linear response in r2SCAN gives Sc6As5Se (No. 12) a λ_ep of 0.14.
linear response in r2SCAN predicts that Nb5In (No. 65) has a λ_ep of 0.64.
linear response in r2SCAN gives Sc2ZnS (No. 166) (spin-orbit: if heavy) a λ_ep of 0.45.
linear response in r2SCAN predicts that Nd3As2Se (No. 71) has a λ_ep of 0.24.
linear response in r2SCAN gives rocksalt zirconium nitride (spin-orbit: if heavy) a λ_ep of 0.84. In the lab, ZrN (Fm-3m) shows an electron–phonon coupling constant of 0.627 (by McMillan's formula from the critical temperature).
linear response in r2SCAN gives Ti2CN (No. 166) (spin-orbit: if heavy) a λ_ep of 0.46.
linear response in r2SCAN gives CaCoSi2 (No. 11) a λ_ep of 0.24.
linear response in r2SCAN predicts that ZrRu3C (No. 221) has a λ_ep of 0.19.
linear response in r2SCAN predicts that V3AlC2 (No. 194) has a λ_ep of 0.27.
linear response in r2SCAN predicts that Sc3Se2S2 (No. 12) has a λ_ep of 0.29.
linear response in r2SCAN gives Y3C2 (No. 164) a λ_ep of 0.17.
linear response in r2SCAN gives Ti3PdC2 (No. 194) a λ_ep of 0.56.
linear response in r2SCAN predicts that Ba3Ga2Ge2 (Immm) has a λ_ep of 0.378.
linear response in r2SCAN predicts that PrNiZn4 (P-6m2) has a λ_ep of 0.54.
linear response in PBEsol gives Ti10Ga3Sb3 (No. 42) a λ_ep of 0.35.
linear response in r2SCAN predicts that Dy4AsS3 (No. 221) has a λ_ep of 0.50.
linear response in r2SCAN predicts that Pr3PdPt2Al3 (No. 189) has a λ_ep of 0.55.
linear response in r2SCAN gives HoCd2 (No. 191) a λ_ep of 0.64.
linear response in r2SCAN gives LaNi3Si2 (No. 194) a λ_ep of 0.53.
linear response in r2SCAN gives Li2Cu7Zn3 (No. 69) a λ_ep of 0.24.
linear response in r2SCAN predicts that Zr5O2N5 (No. 12) has a λ_ep of 0.41.
linear response in r2SCAN predicts that AlB2-type titanium diboride has a λ_ep of 0.12.
linear response in r2SCAN predicts that Sc2Hf3N4 (No. 12) has a λ_ep of 0.50.
linear response in r2SCAN gives Sc3As2S (Immm) a λ_ep of 0.22.